Compound & Symmetry & System & experiment & Theory & Volume [Å³/atom] \\
\hline
SrLaAgCu & F-43m & - & - & DFT (r2SCAN) & 26.7 \\
HfZrBr8 & P2 & - & - & r2SCAN+D3(BJ) & 32.5 \\
Sr3CaGe4 & Cm & - & - & MACE-MPA-0 (machine-learned potential) & 28.2 \\
NiGaP & F-43m & - & - & DFT-PBEsol & 13.8 \\
Pb2Nb2O7 & Cmc2_1 & - & - & HISS & 14.1 \\
Cs3RbNa2As2 & P3m1 & - & - & DFT (LDA) & 35.2 \\
ringwoodite (dimagnesium silicate) & - & - & volume = 9.36 Å³/atom (diffraction) & DFT-PBEsol & 9.4 \\
Hf3Co6Al2In & Immm & - & - & MACE-MPA-0 (machine-learned potential) & 14.0 \\
Hf2TiZr6Ag3 & Cmmm & -1.5% biaxial strain in the (001) plane & - & hybrid DFT (HSE06) & 20.8 \\
CaMgPtGaO6 & R3 & - & - & DFT (r2SCAN) & 10.9 \\
Mg2Si2PSb3 & C2 & - & - & PET-OMAD-S (machine-learned potential) & 27.1 \\
nickel(IV) oxide (NiO2) & P6_3mc & +1.5% biaxial strain in the (0001) plane & - & optB86b-vdW+U & 9.8 \\